DFT results

We ran r2SCAN on VRh (Cmmm) and found that its density of states within about 0.2 eV of the Fermi level is 0.584 states/eV per atom, its mean Fermi velocity is 3.161 10⁵ m/s, its Drude plasma energy (mean over directions) is 3.789 eV and its resistivity times mean free path, ρλ (mean over directions) is 14.84 10⁻¹⁶ Ω m².

When V3WSi2C2 (P3m1) is calculated with r2SCAN, the volume is 12 Å³/atom.

We ran PBEsol on PdNi3Si2 (P4mm) (remark: without LO-TO splitting) and found that its top optical phonon is 471 cm-1.

We ran PBEsol0+SOC on BaSrS2O8 (R-3) (at 15 GPa) (remark: without LO-TO splitting) and found that its top optical phonon is 1239 cm-1.

We ran optB86b-vdW on ZrTaW2Ge2 (P4mm) (with the lattice vectors of ZrTaV2Ge2) and found that its density of states within about 0.2 eV of the Fermi level is 0.515 states/eV per atom.

When CaPbF6 (Fm-3m) is calculated with PBEsol, the mean electronic relative permittivity is 2.079, the long-wavelength refractive index (mean over directions) is 1.442, the birefringence (extraordinary less ordinary index) is 0.000 and the lowest optical phonon at the zone centre (negative if imaginary) is -25.77 cm⁻¹.

When MoS3 (Imma) is calculated with revTPSS, the density of states within about 0.4 eV of the Fermi level is 0.641 states/eV per atom.

We ran HISS on CdGa4Bi4Te (R3m) and found that its volume is 32 Å³/atom.

We ran PET-OMat-S (machine-learned potential) on KGdTe2 (R-3m) (+1.6% [0001] uniaxial strain) and found that its volume is 37 Å³/atom. As measured, unstrained KGdTe2 (R-3m) has a volume of 35.66 Å³/atom (diffraction).

When Ru3Sb2 (P-3m1) is calculated with LDA, the density of states within about 0.2 eV of the Fermi level is 0.843 states/eV per atom.

When ordered Sr0.2Ca0.8O (C2/m) (+1.6% biaxial strain parallel to (001)) is calculated with rigid-ion Morse (force field), the energy relative to the unstrained cell is 4.556 meV/atom and the mean in-plane stress, positive in tension is 3.116 GPa.

We ran r2SCAN on Ga4BAs5 (R3m) (ε = +1% along [11-20], all other strain components zero) and found that its energy relative to the unstrained cell is 0.948 meV/atom and its uniaxial stress, positive in tension is 1.431 GPa.